Computed values

Experimentally, Y2O3 (bixbyite, Ia-3) has a band gap of 5.5 eV. Within HISS, Y2O3 in #12 is found to have a computed electronic band gap of 6.6 eV.